crystal	space group	case	method	remark	cell volume per atom [Å³/atom]	experimental value
Hg6SSe2Te3	Pmm2	-	N12	-	31.8	-
NdSb2O4Cl	P4/mmm	-	MACE-MPA-0 (machine-learned potential)	-	16.5	-
CSi7	P-4m2	+3% [110] uniaxial strain	MACE-MPA-0 (machine-learned potential)	-	17.7	-
O1-NiO2	P-3m1	-1.6% [1-100] uniaxial strain	rVV10	doubtful: it relaxed to a cell whose proportions differ from the given one's by over 8%	9.9	-
Hg3BiI3	Pm	-4.5% uniaxial strain along [010]	r²SCAN+rVV10	-	38.8	-
Sc2Te2ClBr	Cm	-	r²SCAN+D3(BJ)	-	33.6	-
wurtzite InAs	P63mc	-	PET-MAD-S 1.6 (machine-learned potential)	-	28.4	InAs (F-43m): volume = 27.79 Å³/atom (diffraction)
SnGe3	R3m	-	GFN1-xTB (tight binding)	-	26.3	-
Pt4Ag2InGa	P4/mmm	-	PET-MAD-S 1.6 (machine-learned potential)	-	16.2	-
Hf2ZrO	Cc	-	HSE06	-	17.5	-
InGa4Sb5	Cm	-	MACE-MPA-0 (machine-learned potential)	-	31.0	-
Cd7S2Se2Te3	R-3m	-	MACE-MPA-0 (machine-learned potential)	-	25.0	-
Fe4CoBi4	I4/m	-	MACE-MPA-0 (machine-learned potential)	-	20.5	-
Sn7Ge7Si2	P3m1	-3% biaxial strain in the (10-10) plane	r2SCAN	-	26.4	-
scheelite-type BaWO4	I41/a	-1.5% biaxial strain in the (001) plane	PET-OMat-S (machine-learned potential)	-	17.4	-
Co2FeSi	Fm-3m	-	optPBE-vdW	-	11.2	-